Computed values

r2SCAN+U predicts that Co3B7O13Cl (R3c) has an average volume per atom of 9.2 Å³ per atom.
r²SCAN predicts that Pd1 Rh1 Ti1 Zn1 (I4̄m2, No. 119) has an average volume per atom of 14.2 Å³ per atom.
r²SCAN gives Ag2 Pa1 S6 Sc2 (C2/m, No. 12) an average volume per atom of 22.6 Å³ per atom.
r2SCAN+U predicts that Ba2 Cu3 Lu1 O6 (P4/mmm, No. 123) has an average volume per atom of 14.5 Å³ per atom. When it is measured, the volume is 14.55 Å³/atom (diffraction).
r²SCAN gives Cu6 Sn1 Zn6 (Immm, No. 71) an average volume per atom of 13.8 Å³ per atom.
r2SCAN+U gives Cr1 Gd1 O6 V1 (Cc, No. 9) an average volume per atom of 11.7 Å³ per atom.
r²SCAN predicts that Co2 Ga1 La6 (Immm, No. 71) has an average volume per atom of 28.0 Å³ per atom.
r2SCAN+U predicts that Cd1 Ce1 Cl6 K1 (P3̄1c, No. 163) has an average volume per atom of 32.0 Å³ per atom.
r2SCAN+rVV10 gives Au3 Br2 Cl1 Cs6 (C2/m, No. 12) an average volume per atom of 45.4 Å³ per atom.
r²SCAN gives H2 O3 P1 Rb1 (P2₁/c, No. 14) an average volume per atom of 14.3 Å³ per atom. When it is measured, the volume is 14.09 Å³/atom (150 K, diffraction).
r²SCAN predicts that Ba1 Cl1 N1 O3 (Pnma, No. 62) has an average volume per atom of 16.5 Å³ per atom. When Ba1 Cl1 N1 O3 (Pnma) is measured, the volume is 16.41 Å³/atom (302 K, diffraction).
r²SCAN predicts that Ba1 K2 Np1 O5 (Immm, No. 71) has an average volume per atom of 18.2 Å³ per atom.
r2SCAN+rVV10 predicts that In3 Te8 Y4 (C2/m, No. 12) has an average volume per atom of 32.8 Å³ per atom.
r2SCAN+rVV10 gives Br6 Fr2 Lu1 Na1 (Fm3̄m, No. 225) an average volume per atom of 34.9 Å³ per atom.
r²SCAN gives YAu2In3 (Pmc21) an average volume per atom of 22.6 Å³ per atom.
r2SCAN+U gives F1 O1 V1 (C2, No. 5) an average volume per atom of 11.0 Å³ per atom.
r²SCAN predicts that Eu1 H2 I2 O2 Sr1 (Cm, No. 8) has an average volume per atom of 23.6 Å³ per atom.
r²SCAN gives Ir1 Ni1 Ta1 V1 (Pmmm, No. 47) an average volume per atom of 13.9 Å³ per atom.
r²SCAN predicts that TlBa2ReN4 (P21/m) has an average volume per atom of 20.1 Å³ per atom.
r2SCAN+rVV10 gives K3 Li1 Te6 U2 (C2/m, No. 12) an average volume per atom of 35.1 Å³ per atom.
r²SCAN predicts that Fe1 Ru3 Ti4 (Pmmm, No. 47) has an average volume per atom of 14.1 Å³ per atom.
r²SCAN predicts that K3 O12 S3 Yb1 (Cc, No. 9) has an average volume per atom of 15.2 Å³ per atom. Experimentally, K3 O12 S3 Yb1 (Cc) has a volume of 14.90 Å³/atom (diffraction).
r²SCAN gives Co1 Fe2 Rh8 (C2/m, No. 12) an average volume per atom of 13.3 Å³ per atom.
r²SCAN predicts that Ag5 Pd1 Se5 (C2/m, No. 12) has an average volume per atom of 21.2 Å³ per atom.